Calculated properties

- Co₄Ag₅Sn₃ (#156): MACE-MPA-0 (machine-learned potential) atomic volume 16.5 Å3/atom
- LiFeP₂O₇ (#4): PBE+U max. atomic spin moment m_s 4.234 μ_B [lab value: ordered moment = 4.6 μB (for Fe, at 1.5 K)]
- YSc₂InN₄ (#25), ε_biax = +0.8% in the (001) plane: GGA-PBEsol theoretical VBM–CBM gap 0.69 eV
- B2 LiHg: GGA-PBEsol (remark: doubtful) atomic volume 17.6 Å3/atom [lab value: volume = 17.76 Å³/atom (diffraction)]
- ordered Cd₀.₅Zn₀.₅O (#156), ε_biax = -1.5% in the (0001) plane: GGA-PBE strain energy 2.901 meV atom⁻¹, mean biaxial stress (tension positive) -2.154 GPa
- Ga4TeSe2S (P3m1): SevenNet-l3i5+D3(BJ) (machine-learned potential) G_Hill 10.92 GPa, E_VRH 29.06 GPa, elastic modulus C11 62.41 GPa, elastic modulus C12 27.39 GPa, elastic modulus C13 13.88 GPa, elastic modulus C33 37.11 GPa
- high quartz (SiO₂): SCAN theoretical VBM–CBM gap 6.18 eV [lab value: SiO2 (α-quartz, P3121): band gap = 8.9 eV]
- ZrTi3Si4 (Pmm2), at 10 GPa: GGA-PBE largest Si–ligand distance in the first coordination shell 2.858 Å, volume change -8.440 %
- MnFeNi₆ (#123), +1% [001] uniaxial strain: LDA theoretical VBM–CBM gap 0.00 eV
- Nb₅Ge₃ (#140), ε_biax = +1% in the (001) plane: GGA-PBE atomic volume 17.2 Å3/atom
- Sb₂S₃ (#62), -0.75% [010] uniaxial strain: PBE+D3(BJ) (remark: without LO-TO splitting) highest-frequency Γ mode without LO–TO splitting 326 1/cm
- Al₂NP (#187), external pressure of 4 GPa: PBE+D3(BJ) atomic volume 15.1 Å3/atom
- L12 TaIr₃: r²SCAN average DOS within approximately ±0.2 eV of the Fermi level 0.315 states/eV per atom, ⟨v_F⟩ 6.536 10⁵ m/s, G_Hill 224.1 GPa, E_VRH 554.5 GPa, elastic modulus C11 576.3 GPa, elastic modulus C12 239.3 GPa
- B₂NP (#156): LDA atomic volume 10.2 Å3/atom
- ordered Ga₀.₅In₀.₅N (#166): GGA-PBEsol (remark: doubtful) average electronic part of the relative permittivity 9.614
- In₂GaPAs₂ (#44): PET-OMat-S (machine-learned potential) (remark: without LO-TO splitting) highest-frequency Γ mode without LO–TO splitting 305 1/cm
- auricupride (AuCu₃): GGA-PBEsol average DOS within approximately ±0.2 eV of the Fermi level 0.250 states/eV per atom, ⟨v_F⟩ 8.994 10⁵ m/s
- Rb₂SiF₆ (#225), at the lattice parameters of K₂SiF₆: GGA-PBEsol CBM effective mass 0.51 m_e
- CuPt-type In₀.₅Ga₀.₅P: mBJ theoretical VBM–CBM gap 1.50 eV [lab value: band gap = 1.85 eV (CuPt-ordered, 298 K, ordered alloy, smallest gap observed)]
- In₃Pb₂ (#12): GGA-PBE average DOS within approximately ±0.2 eV of the Fermi level 0.491 states/eV per atom
- akimotoite (MgSiO₃) (#148): rigid-ion Morse (force field) B_0 190 GPa [lab value: bulk modulus = 212 GPa (ilmenite, adiabatic)]
- Ga₂Al₂P₃As (#6), +1.2% [100] uniaxial strain: GGA-PBEsol unit-cell parameter a 6.825 Å, b-axis length 3.881 Å, c-axis lattice parameter 12.88 Å, calculated density 3.569 g/cm^3, average nearest-neighbor distance 2.376 Å, minimum distance from Ga to its nearest neighbors 2.358 Å
- Li₂NbBiO₆ (#146), -0.8% [11̄00] uniaxial strain: SevenNet-0 (machine-learned potential) strain energy 0.228 meV atom⁻¹, uniaxial tensile stress (negative in compression) -0.727 GPa
- PtV₂P₂Br₂ (#12), -1% [100] uniaxial strain: SevenNet-l3i5 (machine-learned potential) atomic volume 19.6 Å3/atom